Computed values

HSE06 hybrid DFT run on AgIn₄I₅ (#166) finished: computed minimum vertical band gap = 1.838 eV, hole conductivity effective mass (directional harmonic mean) = 0.323 mₑ, stiffness matrix element C11 = 16.43 GPa, stiffness matrix element C12 = 18.35 GPa, stiffness matrix element C13 = 14.42 GPa, stiffness matrix element C33 = 23.84 GPa
SOGGA11-X run on Li₂ZnSnS₄ (#112) finished: computed minimum vertical band gap = 5.141 eV [lab value: Li2ZnSnS4 (Pc): band gap 2.87 eV (powder, diffuse reflectance)]
HSE06 hybrid DFT run on Pb₂SnSSe₂ (#44) finished: computed minimum vertical band gap = 0.337 eV
LC-ωPBE run on Te₂I (ditellurium iodide) (#12) finished: computed minimum vertical band gap = 5.526 eV
SCAN run on SnGa₄Te₇ (#7) finished: computed minimum vertical band gap = 1.268 eV
HSE06+D3(BJ) run on PtN2O2 (R-3m), -2.4% uniaxial strain along [1-100] finished: computed minimum vertical band gap = 3.825 eV, median energy of optical excitations = 7.347 eV
r2SCAN meta-GGA run on CsRbK₂Pt₂Te₄ (#5), +1% biaxial strain in the (010) plane finished: computed minimum vertical band gap = 1.502 eV
HSE06+D3(BJ) run on MgAl₂GeO₆ (#164) finished: computed minimum vertical band gap = 1.626 eV, median energy of optical excitations = 12.82 eV
r2SCAN meta-GGA run on Mg₃WN₄ (#12), +1% biaxial strain in the (001) plane finished: computed minimum vertical band gap = 2.978 eV
AK13 run on Tl₃SeO₃F₃ (#160) finished: computed minimum vertical band gap = 2.432 eV
DFT-LDA run on GaAl5As6 (Pmm2), at 1 GPa finished: computed minimum vertical band gap = 1.362 eV
B3LYP run on CH₇N₇O₄ (#7), -0.75% biaxial strain in the (001) plane finished: computed minimum vertical band gap = 4.139 eV
v2-sregTM run on TiBr₂Cl (#38), +1% biaxial strain in the (100) plane finished: computed minimum vertical band gap = 0.417 eV
r²SCAN+D3(BJ) run on Cs₂UO₄ (caesium uranate) (#139), +2.25% biaxial strain in the (001) plane finished: computed minimum vertical band gap = 2.016 eV
revTPSS run on Kr (krypton) (#225), at 6 GPa finished: computed minimum vertical band gap = 8.101 eV [lab value: Kr (solid, Fm-3m) at ambient pressure: band gap 11.6 eV (single crystal)]
vdW-DF-cx run on PbH₃BrClF (#62), on the lattice of SnH3BrClF finished: computed minimum vertical band gap = 2.572 eV